PBE predicts that MgCdZn2O4 (#38) has a longest Zn bond length in the first coordination shell of 2.072 angstrom.
PET-OMat-S (machine-learned potential) gives B2 RuTi (#221) a polycrystalline P-wave velocity of 6.443 km s⁻¹, a transverse elastic wave velocity in the polycrystal of 3.583 km s⁻¹ and a θD from elastic constants of 485.8 K.
PBE predicts that TaW3 (#40) has an electronic density of states near the Fermi level (within about 0.2 eV) of 0.647 states/eV per atom.
PBEsol predicts that AlN has a lowest zone-centre optic mode frequency (negative when imaginary) of 235.6 cm-1, an average high-frequency dielectric constant of 4.563, a directionally averaged long-wavelength refractive index of 2.136 and a birefringence (ne − no) of 0.054. In experiments on it, the electronic permittivity is 4.6 and the refractive index is 2.15 (wurtzite, 300 K, infrared).
PBE gives VCrIrB2 (#63) an enthalpy of formation of -0.5 eV per atom.
PBE predicts that HfVCr4 (#164) has a largest local magnetic moment (spin contribution) of 0.000 μB.
PET-OMAD-S (machine-learned potential) gives Ta2VN3 (#174) (+1.6% strain applied along the [1-100] axis) an average volume per atom of 11 Å^3/atom.
PBEsol predicts that a two-dimensional structure of PtZrSe4 has an EA of 4.9 eV.
SevenNet-0 (machine-learned potential) predicts that BaZrO3 (#140) (-1.5% strain applied along the [001] axis) (remark: doubtful) has an E_strain of 2.763 meV atom⁻¹ and an axial stress under uniaxial loading (tensile positive) of -3.953 GPa.
LDA predicts that Na2Cu2SeTe (P4mm) (remark: doubtful: the gap is so narrow that the bands may be inverted) has an orientationally averaged effective hole mass (harmonic average) of 0.137 mₑ.
PBE gives Ti2Fe12P7 (#174) an average volume per atom of 11 Å^3/atom.
PBE gives MnVCS (#156) a net magnetization of 0.5 Bohr magnetons per atom.
PBEsol gives Pd2Si (#194) (pressurized to 6 GPa) an average volume per atom of 13 Å^3/atom. When Pd2Si (P-62m) at ambient pressure is measured, the volume is 13.94 Å³/atom (diffraction).
MACE-MPA-0 (machine-learned potential) gives Au8S (#71) (remark: without LO-TO splitting) a highest phonon wavenumber at q = 0 (without LO–TO splitting) of 233 cm-1.
PET-OMAD-S (machine-learned potential) gives W3Al (#71) (+2.4% strain applied along the [001] axis) an E_strain of 6.079 meV atom⁻¹ and an axial stress under uniaxial loading (tensile positive) of 5.348 GPa.
PET-OMAD-S (machine-learned potential) predicts that GeC (#186) (lattice fixed to that of SiC) has a lowest zone-centre optic mode frequency (negative when imaginary) of 109.2 cm-1.
MACE-MPA-0 (machine-learned potential) predicts that Li4PbSe2I2 (P4/mmm) (remark: without LO-TO splitting) has a highest phonon wavenumber at q = 0 (without LO–TO splitting) of 428 cm-1.
HSE06@PBE predicts that NaBBr4 (Cmcm) has a computed VBM–CBM gap of 5.5 eV.
rev-vdW-DF2 gives MnCl2 (#12) (ε_biax = -3% in the (001) plane) an average volume per atom of 21 Å^3/atom.
PET-OMat-S (machine-learned potential) predicts that LaSi2 (#212) (remark: doubtful: the cell is unstable against strain in DFT) has a C11 of 31.16 GPa, a C12 of 97.64 GPa and a C44 of 27.30 GPa.
MACE-MPA-0 (machine-learned potential) predicts that ScTaSbP (#187) (ordered P-6m2 structure with 35% unlike-atom pairs) has an average volume per atom of 20 Å^3/atom.
PW91 predicts that Cd3In (Immm) (+1.6% uniaxial strain along [100], other dimensions held) has an electronic density of states near the Fermi level (within about 0.2 eV) of 0.339 states/eV per atom and an average Fermi velocity of 11.81 10⁵ m/s.
PBE predicts that cubic SrRuO3 (#221) has an enthalpy of formation of -1.8 eV per atom.
LDA predicts that TlCuTiN2 (#115) has an enthalpy of formation of -0.5 eV per atom.